Calculated properties

compound; symmetry; system; method; cell volume per atom [A^3/atom]; measured
strontium nitride fluoride; R3̄m, #166; -; DFT (LDA); 17.6; -
CaLaRuCu; Amm2; -; DFT-PBEsol; 22.3; -
tetragonal copper cadmium germanium selenide; -; +0.8% uniaxial strain along [100]; PET-OMat-S+D3(BJ) (machine-learned potential); 22.9; -
SnZnS₂ (tin zinc sulfide); R3m, #160; at 1 GPa; r2SCAN+rVV10; 23.7; -
K₂AgAuH₆ (potassium silver gold hydride); I4/mmm, #139; -; DFT-HSE06; 15.1; -
BaCdGa2Al; I-4m2; -; PET-MAD-S 1.6 (machine-learned potential); 23.7; -
2H-WSe2; P63/mmc; at 1 GPa; vdW-DF; 22.6; WSe2 (P63/mmc) at ambient pressure: volume 20.26 Å³/atom (diffraction)
Sr₄AsP₁₁; P1, #1; -; DFT-HSE06; 24.0; -